Computed values

Calculations on δ′-NbN in P6<sub>3</sub>/mmc, no. 194 (+1% biaxial strain in the (0001) plane) with PET-MAD-S 1.6 (machine-learned potential) (remark: without LO-TO splitting) yield a top zone-centre optical mode of 660 cm-1. Calculations on HfZrNb<sub>2</sub>N<sub>4</sub> in Cmmm, no. 65 with PET-OMat-S (machine-learned potential) (remark: without LO-TO splitting) yield a top zone-centre optical mode of 525 cm-1. In the lab, SiO2 (P41212) at ambient pressure shows a highest zone-centre phonon of 1196 cm⁻¹ (powder, infrared spectroscopy). Calculations on α-cristobalite SiO2 in P41212 (at 6 GPa) with GGA-PBEsol (remark: without LO-TO splitting) yield a top zone-centre optical mode of 1132 cm-1. Calculations on MgAg<sub>2</sub>In in Fm-3m, no. 225 with GGA-PBEsol (remark: without LO-TO splitting) yield a top zone-centre optical mode of 208 cm-1. With PET-OMAD-S (machine-learned potential), we obtain for NaCl-type HfC (+3% uniaxial strain along [001], other dimensions held) (remark: without LO-TO splitting) a top zone-centre optical mode of 398 cm-1. Calculations on AgAl<sub>6</sub> in R-3, no. 148 with EAM (force field) (remark: without LO-TO splitting) yield a top zone-centre optical mode of 270 cm-1. Calculations on rock salt VC with PET-OMAD-S (machine-learned potential) (remark: without LO-TO splitting) yield a top zone-centre optical mode of 570 cm-1. With GGA-PBEsol, we obtain for Ta<sub>2</sub>RuN<sub>3</sub> in P-62m, no. 189 (remark: without LO-TO splitting) a top zone-centre optical mode of 741 cm-1.